Computed values

Q: What does PBEsol give for ScCo6InN2 (P4/mmm) (-3% biaxial strain in the (001) plane, other dimensions held)?
A: The net magnetic moment μ is 0.4 μB per atom.

Q: What does r2SCAN give for TiSnZr₂O₈ (I4̄2m)?
A: The ΔHf is -3.1 eV per atom.

Task: estimate the HSE06@PBE result for ZnMgF₄ (Cmmm) (-0.75% biaxial strain in the (001) plane).
Answer: calculated bandgap energy 7.7 eV

Task: estimate the LDA result for SiC₃O₈ (C2).
Answer: ΔHf -1.6 eV per atom

Task: estimate the HSE06@PBE result for Ga₃PAs₂ (P3m1) (+3.38% shear strain between [1-100] and [0001]).
Answer: calculated smallest valence-to-conduction band gap at the same k-point 1.518 eV

Q: What does PBE give for InAlN₂ (R3̄m) (remark: doubtful)?
A: The hole effective mass mh* harmonically averaged over directions is 0.652 m_e.

Task: estimate the r²SCAN+rVV10 result for skippenite (Bi₂Se₂Te) (R3̄m).
Answer: average volume per atom 31 Å³/atom
In the lab, Bi2Se2Te (R-3m) shows a volume of 29.43 Å³/atom (diffraction).

Q: What does PBE give for SiSn (P6₃mc)?
A: The ΔHf is 0.2 eV per atom.

Task: estimate the MACE-MPA-0 (machine-learned potential) result for Ca₂H₃PO₆ (P6̄2m) (+3.6% uniaxial strain along [0001], other dimensions held).
Answer: elastic strain energy 3.805 meV atom⁻¹ and longitudinal stress in uniaxial tension (+) or compression (−) 3.038 GPa

Task: estimate the AM05 result for Si₂CO₆ (C222).
Answer: effective mass of electrons 0.67 m_e

Task: estimate the LDA result for MoW₃S₂Se₆ (P3m1) (-0.8% biaxial strain in the (0001) plane).
Answer: calculated bandgap energy 0.6 eV

Task: estimate the PBEsol result for Ni₂PdPtSi₄ (Pm).
Answer: unit-cell parameter a 5.336 Å, b 3.430 Å, c lattice constant 11.62 Å, theoretical density 8.297 g/cm^3, mean NN distance 2.331 Å and conventional unit-cell parameter β 90.27 °

Q: What does PBE give for hexagonal GaMn₃ (P6₃/mmc) (remark: not the ground state)?
A: The density of states N(E) averaged over approximately EF ± 0.2 eV is 1.634 states/eV per atom, the spin polarization P close to the Fermi level is 47.93 % and the largest atomic spin magnetic moment is 1.334 μ_B.
In the lab, it shows an ordered moment of 2.4 μB (D0_19, for Mn).

Q: What does HSE06@PBE give for HfGeO₄ (P4̄m2)?
A: The calculated smallest valence-to-conduction band gap at the same k-point is 2.371 eV.

Q: What does PBE give for gamma-Ge₃N₄ (Fd3̄m)?
A: The ΔE (vs. P31c phase) is 107.0 meV atom⁻¹.

Task: estimate the rigid-ion Morse (force field) result for bridgmanite (MgSiO₃) (Pnma) (+1.5% uniaxial strain along [100]).
Answer: average volume per atom 9 Å³/atom
As measured, unstrained MgSiO3 (Pnma) has a volume of 8.12 Å³/atom (diffraction).

Task: estimate the PBE result for Ti₂SrBaO₆ (P4/mmm) (at 12 GPa).
Answer: average volume per atom 12 Å³/atom

Q: What does PBE give for Cr₂SbBi (P6̄m2)?
A: The density of states N(E) averaged over approximately EF ± 0.2 eV is 0.583 states/eV per atom, the ⟨vF⟩ is 4.168 10⁵ m/s, the spin polarization P close to the Fermi level is 50.47 % and the largest atomic spin magnetic moment is 3.034 μ_B.

Task: estimate the HSE06@PBE result for LaLuO3 (R-3c) (at 4 GPa).
Answer: calculated bandgap energy 6.3 eV
Measurements on LaLuO3 (perovskite, Pnma) at ambient pressure find an optical gap of 5.6 eV.

Task: estimate the PBE result for Co₃Ir (Cmc2₁) (+1.6% biaxial strain in the (001) plane).
Answer: largest Co–ligand distance in the first coordination shell 2.656 Å and ε⊥ (normal to the (001) plane) -1.072 %

Q: What does PBE give for Fe₄LaSb₁₂ (Im3̄)?
A: The net magnetic moment μ is 0.1 μB per atom.

Q: What does PET-OMAD-S (machine-learned potential) give for PdFeAs₂Se₂ (P2₁) (at 2.5 GPa)?
A: The average volume per atom is 16 Å³/atom.

Q: What does GLLB-SC give for Sn₂PbBaO₆ (Amm2)?
A: The calculated smallest valence-to-conduction band gap at the same k-point is 3.675 eV.

Task: estimate the PBE result for AlSc₂YN₄ (R3m).
Answer: ΔHf -1.6 eV per atom

Task: estimate the AM05 result for antiperovskite InSc₃C (Pm3̄m) (remark: doubtful).
Answer: density of states N(E) averaged over approximately EF ± 0.2 eV 0.150 states/eV per atom

Q: What does WC give for ZnTe?
A: The modulus of rigidity (Hill average) is 22.66 GPa, the Young's modulus (Voigt–Reuss–Hill average) is 59.55 GPa, the elastic stiffness c44 is 30.43 GPa, the vt (polycrystal) is 2.018 km s⁻¹ and the Debye temperature ΘD from the average sound velocity is 219.4 K.
Experiment gives ZnTe (F-43m) a shear modulus of 23.5 GPa, a Young's modulus of 61.1 GPa, a C44 of 31.2 GPa (cubic) and a Debye temperature of 220 K.

Task: estimate the LDA result for InMo₃Te₃ (P6₃/m).
Answer: unit-cell parameter a 9.215 Å, c lattice constant 4.534 Å, theoretical density 7.823 g/cm^3 and mean NN distance 2.804 Å
Experiment gives InMo3Te3 (P63/m) a = 9.326, c = 4.59 Å (Tl2Mo6Se6 type, powder, X-ray diffraction).

Task: estimate the PET-OMat-S (machine-learned potential) result for ZnInH₃ (Pm3̄m) (remark: doubtful: the cell is unstable against strain in DFT).
Answer: modulus of rigidity (Hill average) 13.69 GPa, Young's modulus (Voigt–Reuss–Hill average) 37.58 GPa, elastic stiffness c11 57.86 GPa, elastic stiffness c12 44.90 GPa and elastic stiffness c44 22.47 GPa

Task: estimate the PBE result for alpha-Cs₃Sb₂Cl₉ (P321) (-2.25% biaxial strain in the (11-20) plane).
Answer: hole effective mass mh* harmonically averaged over directions 0.908 m_e, elastic strain energy 2.301 meV atom⁻¹ and average in-plane stress (tensile positive) -0.396 GPa

Q: What does PBEsol give for NiCoIn (P63/mmc)?
A: The net magnetic moment μ is 0.3 μB per atom.

Task: estimate the PBEsol result for FePtNi6 (Pmm2) (-1% biaxial strain in the (010) plane).
Answer: net magnetic moment μ 0.9 μB per atom

Q: What does PBE give for Zr₂CaSrO₆ (P4/mmm)?
A: The unit-cell parameter a is 5.878 Å, the c lattice constant is 4.156 Å, the theoretical density is 4.696 g/cm^3 and the mean NN distance is 2.250 Å.